Simulation summary

We ran r2SCAN on trigonal B3PAsSb (P3m1) (under uniaxial strain of +1.6% in the [0001] direction, other dimensions fixed) and found that its calculated Eg is 0.59 eV.

When orthorhombic IrAuIn2 (Pmmm) is calculated with PBEsol, the calculated Eg is 0.00 eV.

When monoclinic La2GaSi3 (C2) is calculated with r2SCAN, the calculated Eg is 0.00 eV.

When cubic La3Ge (Pm-3m) (keeping the La3Sn lattice) is calculated with HSE06, the calculated Eg is 0.00 eV.

When monoclinic Ba4SbICl4 (Cm) (uniaxially strained by +1.5% along [010]) is calculated with HSE06, the calculated Eg is 2.36 eV.

We ran HSE06 on ZrRuFeSn (F-43m) (+2.4% uniaxial strain along [110]) and found that its calculated Eg is 1.08 eV.

When tetragonal Li2RbPSe4 (I-42m) is calculated with TPSSh, the calculated Eg is 2.40 eV.

When cubic TiOsIn2 (F-43m) is calculated with HSE06, the calculated Eg is 0.16 eV.

We ran r2SCAN on Ca2Pd3Sn2 (R3m) and found that its calculated Eg is 0.00 eV.

When tetragonal AlHf2Ti (P4/mmm) (keeping the HgHf2Ti lattice) is calculated with TASK, the calculated Eg is 0.00 eV.

We ran r2SCAN on Sr2Au (Pnnm) (-1.2% biaxial strain in the (010) plane) and found that its calculated Eg is 0.00 eV.

Measurements on Cd0.2Zn0.8Se (alloy, zincblende, F-43m) find a band gap of 2.37 eV (film, 300 K, spectroscopic ellipsometry). We ran PBEsol on rhombohedral ordered Cd0.2Zn0.8Se (R3m) and found that its calculated Eg is 0.82 eV.

When tetragonal BaSe2S (P-421m) (under uniaxial strain of -3% in the [100] direction, other dimensions fixed) is calculated with HSE06, the calculated Eg is 1.84 eV.

We ran LDA (VWN) on trigonal ordered Sn0.5Ge0.5 (P-3m1) ((0001) plane strained biaxially by +1.6%) and found that its calculated Eg is 0.00 eV.

When unstrained PdSe2 (Pbca) is measured, the band gap is 0.4 eV (thermal gap). When 1T-palladium diselenide (shear strain of +1.5% between the [0001] and [1-100] directions) is calculated with HSE06, the calculated Eg is 0.00 eV.

As measured, NaYS2 (R-3m) has a band gap of 4.01 eV (doped, band edge in photoluminescence excitation). We ran HSE06 on tetragonal NaYS2 (sodium yttrium sulfide) (I41/amd) and found that its calculated Eg is 3.07 eV.

When cubic NaLi3TiS4 (P-43m) is calculated with PBEsol+DMFT, the calculated Eg is 2.81 eV.

When Ga3AlPAs3 (R3m) (at 2 GPa) is calculated with HSE06, the calculated Eg is 2.01 eV.

When orthorhombic AcBr2I (Cmcm) is calculated with HSE06, the calculated Eg is 3.79 eV.

Measurements on Ag3AuSe2 (I4132) find a band gap of 0.9 eV (powder, diffuse reflectance). We ran ωB97X on Ag3AuSe2 (R-3c) and found that its calculated Eg is 5.28 eV.

We ran PBEsol on rhombohedral YCd2SbO6 (R3) and found that its calculated Eg is 1.86 eV.

When monoclinic ZnN6 (P21/c) ((001) plane strained biaxially by +2%) is calculated with HSE06+D3(BJ), the calculated Eg is 4.94 eV.

Measurements on unstrained ZnO (zinc blende, F-43m) find a band gap of 3.27 eV. We ran HSE06 on cubic ZnO (zinc(II) oxide) (F-43m) (uniaxially strained by +2.4% along [001]) and found that its calculated Eg is 2.34 eV.

We ran PBEsol on monoclinic LuBiO4 (C2/c) and found that its calculated Eg is 0.50 eV.